crystal; symmetry; system; lab value; method; result
hexagonal WSbI; P-6m2, no. 187; at 1.5 GPa; -; rev-vdW-DF2; "unit-cell parameter a 3.355 Å; c-axis length 14.47 Å; volumetric mass density 10.18 g/cm³; average nearest-neighbor distance ⟨dNN⟩ 2.799 Å; smallest first-neighbour distance of tungsten 2.784 Å; maximum first-shell W–neighbour separation r_max 2.813 Å"
tetragonal Sr2TaSnO6; P4/mmm, no. 123; at 2.5 GPa; -; GGA-PBE; "unit-cell parameter a 4.100 Å; c-axis length 8.267 Å; volumetric mass density 6.821 g/cm³; average nearest-neighbor distance ⟨dNN⟩ 2.186 Å"
monoclinic ordered Sc0.5In0.25Al0.25N; C2/m, no. 12; +2.4% uniaxial deformation along [100]; -; GGA-PBE; "unit-cell parameter a 10.60 Å; length of lattice vector b 3.177 Å; c-axis length 5.500 Å; volumetric mass density 5.263 g/cm³; average nearest-neighbor distance ⟨dNN⟩ 2.173 Å; smallest first-neighbour distance of indium 2.251 Å"
tetragonal RuCoGaAl; P4mm, no. 99; -; -; GGA-PBE; "unit-cell parameter a 2.959 Å; c-axis length 5.857 Å; volumetric mass density 8.313 g/cm³; average nearest-neighbor distance ⟨dNN⟩ 2.535 Å"
GeSi9C4; Cm; +1% biaxial strain in the (100) plane; -; r²SCAN; "unit-cell parameter a 14.98 Å; length of lattice vector b 3.427 Å; c-axis length 8.541 Å; volumetric mass density 3.072 g/cm³; average nearest-neighbor distance ⟨dNN⟩ 1.970 Å; smallest first-neighbour distance of carbon 1.906 Å"
rhombohedral Ca3BN2Br3; R32, no. 155; (0001) biaxial strain, ε = +2%; -; r²SCAN; "unit-cell parameter a 16.34 Å; c-axis length 11.85 Å; volumetric mass density 2.899 g/cm³; average nearest-neighbor distance ⟨dNN⟩ 2.227 Å; smallest first-neighbour distance of calcium 2.313 Å; maximum first-shell Ca–neighbour separation r_max 2.370 Å"
monoclinic Ir2PtCoSi4; Pm, no. 6; -; -; GGA-PBEsol; "unit-cell parameter a 5.375 Å; length of lattice vector b 3.350 Å; c-axis length 6.083 Å; volumetric mass density 11.38 g/cm³; average nearest-neighbor distance ⟨dNN⟩ 2.355 Å; ∠(a, c) of the conventional cell 90.08 deg"
cubic PrO2; -; at 4 GPa; PrO2 (fluorite, Fm-3m) at ambient pressure: a = 5.393 Å (powder, diffraction); GGA-PBEsol; "unit-cell parameter a 5.318 Å; volumetric mass density 7.634 g/cm³; average nearest-neighbor distance ⟨dNN⟩ 2.303 Å"